| Crystal | Space group | System | Theory | Cell volume per atom [Å³ per atom] | experiment |
|---|---|---|---|---|---|
| ordered W0.75Mo0.25S2 | Imm2 | -4.5% strain applied along the [100] axis | PET-MAD-S 1.6+D3(BJ) (machine-learned potential) | 17.4 | - |
| Nb3AsP2 | Cm | Cm order with 50% unlike pairs | r2SCAN meta-GGA | 16.5 | - |
| La2ScAlO6 | R-3 | +1% strain applied along the [1-100] axis | DFT (PBEsol) | 12.0 | - |
| K2FeCoSe4 | C2 | (001) biaxial strain, ε = +2.4% | MACE-MPA-0 (machine-learned potential) | 27.8 | - |
| GdYV2O8 | I-4m2 | - | PBE+U | 14.0 | - |
| In8SeSTe6 | Cmm2 | external pressure of 1.5 GPa | DFT (PBE) | 30.4 | - |
| HfSnGe4Si2O16 | Cm | -3% biaxial strain in the (100) plane | DFT (PBEsol) | 9.4 | - |
| Pb2BiTaO6 | Amm2 | - | MACE-MPA-0 (machine-learned potential) | 17.6 | - |
| LaScAl2O6 | I-42m | - | DFT (PBE) | 10.4 | - |
| Ru3RhCo2Al6 | Cm | (001) biaxial strain, ε = -3.6% | TPSS | 12.1 | - |
| trigonal selenium | P3221 | external pressure of 1 GPa | PET-OMat-S+D3(BJ) (machine-learned potential) | 24.3 | Se (P3121) at ambient pressure: volume 26.10 Å³/atom (diffraction) |
| LiLaV2O7 | I-4m2 | +1% strain applied along the [110] axis | DFT (PBEsol) | 11.7 | - |
| PbCaTi2O6 | P4/mmm | - | MACE-MPA-0 (machine-learned potential) | 12.1 | - |
| HfNiGe2 | Pmn21 | +1.2% strain applied along the [001] axis | DFT (PBEsol) | 15.7 | - |
| beta-ZrSi | Cmcm | -1.5% biaxial strain in the (010) plane | MACE-MPA-0 (machine-learned potential) | 17.2 | unstrained ZrSi (Cmcm): volume 17.49 Å³/atom (diffraction) |
| ordered WS0.75Se1.25 | P3m1 | ordering with P3m1 symmetry, 15% of pairs unlike | GFN1-xTB (tight binding) | 18.1 | - |
| cubic perovskite lead titanate | - | optimized from Pm-3m input geometry | SevenNet-l3i5 (machine-learned potential) | 12.5 | PbTiO3 (P4mm): volume 12.66 Å³/atom (90 K, diffraction) |
| MnZnTe2 | P-4m2 | (001) biaxial strain, ε = -0.75% | DFT (PBEsol) | 28.3 | - |
| V3Al2N | P4132 | (001) biaxial strain, ε = +3% | DFT (PBEsol) | 12.3 | - |
| ZrTeSe | P3m1 | - | optB88-vdW | 28.9 | - |
| Cs2FCl | R-3m | -1.2% biaxial strain in the (0001) plane | PBE+D3 | 35.6 | - |
| ordered Mg0.75Zn0.25Te | P-43m | (111) biaxial strain, ε = -1% | DFT (PBE) | 32.8 | - |
| spinel MgLu2S4 | - | (001) biaxial strain, ε = +1.2% | DFT (PBEsol) | 23.0 | unstrained MgLu2S4 (Fd-3m): volume 23.44 Å³/atom (diffraction) |
| Zr2GeSiS2 | P-4m2 | (001) biaxial strain, ε = -0.8% | BLYP | 18.3 | - |